SnGeS2Se2 in Pm, +1.6% uniaxial strain along [001] | PET-OMAD-S+D3(BJ) (machine-learned potential) | volume: 20.8 Å³/atom
magnesium zinc oxide (Mg2ZnO3) in #164 | SevenNet-l3i5+D3(BJ) (machine-learned potential) | volume: 9.5 Å³/atom
SrTaNO2 in #12 | PET-MAD-S 1.6 (machine-learned potential) | volume: 13.2 Å³/atom
YbPd2Pb2 intermetallic in #139, external pressure of 4.5 GPa | DFT (PBEsol) | volume: 22.9 Å³/atom
calcium chromium titanium oxide (CaCr3Ti4O12) in #204 | PBE+U | volume: 10.8 Å³/atom
Sn3SSe2 in I4/mmm | DFT (PBEsol) | volume: 25.5 Å³/atom
Co2CrFe3O8 in R-3m, -1.5% biaxial strain in the (0001) plane | MACE-MPA-0 (machine-learned potential) | volume: 11.0 Å³/atom
tungsten titanium oxide (WTiO4) in #65, ε_biax = -1.5% in the (100) plane | SevenNet-0 (machine-learned potential) (remark: doubtful: it relaxed to a cell whose proportions differ from the given one's by over 8%) | volume: 11.3 Å³/atom
LaPbAlTiO6 in #131 | DFT (r2SCAN) | volume: 11.5 Å³/atom
C15 ZrV2 in #227 | r²SCAN+rVV10 | volume: 16.3 Å³/atom [experiment: volume = 17.09 Å³/atom (diffraction)]
W2Mo2S7Te in P3m1, +1.5% biaxial strain in the (0001) plane | PET-OMAD-S+D3(BJ) (machine-learned potential) | volume: 17.5 Å³/atom
2H-carborundum, -1% strain applied along the [0001] axis | Tersoff (force field) | volume: 10.0 Å³/atom [experiment: unstrained SiC (P63mc): volume = 10.34 Å³/atom (diffraction)]
ordered Ga0.5Al0.5As in #156, ε_biax = +4.5% in the (0001) plane | GFN1-xTB (tight binding) | volume: 24.4 Å³/atom
LaBiAl2O6 in P42/mcm | DFT (PBE) | volume: 11.1 Å³/atom
GeSi2O6 in #5, ε_biax = +1% in the (001) plane | DFT (PBEsol) | volume: 13.3 Å³/atom
LaFeGa3 intermetallic in #194 | DFT (PBE) | volume: 19.2 Å³/atom